| Crystal | Symmetry | System | Theory | Volume [Å3/atom] | lab value |
|---|---|---|---|---|---|
| In3Ga3Sb2As2P2 | Cm | - | LDA | 25.9 | - |
| CaZr₂Ir₂ | I4/mmm | (001) in-plane biaxial strain of +1.5% | r2SCAN | 22.7 | - |
| CsCl-type CsI | Pm-3m | at 0.5 GPa | vdW-DF | 48.2 | CsI (Pm-3m) at ambient pressure: volume = 47.62 Å³/atom (diffraction) |
| TaPd₂P₂ | P3̄m1 | - | PBEsol | 15.4 | - |
| ScAgCuSi | F-43m | - | PET-MAD-S 1.6 (machine-learned potential) | 15.5 | - |
| Ga₅AlN₄As₂ | P3m1 | - | PBEsol | 14.5 | - |
| Ba₄O₃ | P4̄3m | - | PBEsol | 30.6 | - |
| Tl2PBi | I-42d | - | r2SCAN | 33.8 | - |